DFT results

Ta2SbS4 (P-3m1) / r2SCAN+rVV10 / width of the photon-energy interval showing hyperbolic behaviour 0.32 eV / chroma C* 10 / L* colour parameter 60 / red–green coordinate a* 9 / CIE b* -5 / smallest principal value of ħω_p 2.47 eV
LiZnI7 (P1) / r2SCAN / volume per atom 42 Å³ per atom
monoclinic NiP2 / PBEsol / E_f -0.4 eV per atom; vs experiment: formation enthalpy -40 kcal/mol (298 K)
TbAs (Fm-3m) / PBEsol, quasi-harmonic to first order / PBEsol coefficient of linear thermal expansion (CLTE) at 300 K, averaged over the three axes 9.7 10⁻⁶/K / mean linear CTE (300–1000 K, PBEsol) 10.0 10⁻⁶/K / mode-averaged Grüneisen parameter at 300 K calculated with the PBEsol functional 1.44 / isochoric thermal pressure coefficient at 300 K calculated with the PBEsol functional 2.40 MPa/K
LiAgHgI4 (I-4) / at 0 K, r2SCAN+rVV10 / maximum rij^S 11.92 pm/V / largest n³r at constant strain 116.0 pm/V / clamped n³r/ε in the optimal direction (ε parallel to the applied field) 14.74 pm/V
Se2Cl2 (Pbcn) / r2SCAN+D4 / volume per atom 29 Å³ per atom; vs experiment: Se2Cl2 (P21/c): volume 29.72 Å³/atom (diffraction)
Li2BaTe2Br (Cmcm) / a learned potential, on a structure that the potential relaxed and DFT didn't / MLIP-relaxed volume (no DFT relaxation) 29.58 Å³ per atom / ΔEf with both energy and relaxation from an ML potential instead of DFT -1.530 eV per atom / energy relative to competing phases from a machine-learning potential, on a geometry optimized with the potential but not with DFT 79 meV atom⁻¹
Na2NbVN4 (P4mm) / r2SCAN / magnetic moment 0.0 μB per atom
Sc2Zr2MoTc7 (R3m) / r2SCAN / magnetic moment 0.0 μB per atom
CsMgF3 (P6_3/mmc) / r2SCAN / magnetic moment 0.0 μB per atom
Cs2I5Br (Cm) / DD-RSH-CAM with spin-orbit coupling / computed DD-RSH-CAM minimum direct gap minus fundamental gap 0.01 eV
SrAlSi3 (I4mm), wavelength: 300, thickness: 10 / PBEsol / CIE b* -2 / chroma C* 3 / solar absorptivity of a planar surface 35 % / visible light transmission (VLT) at 10 nm film thickness 18 % / width of the photon-energy interval showing hyperbolic behaviour 0.84 eV / variation of reflectance R with polarisation at 300 nm 14 points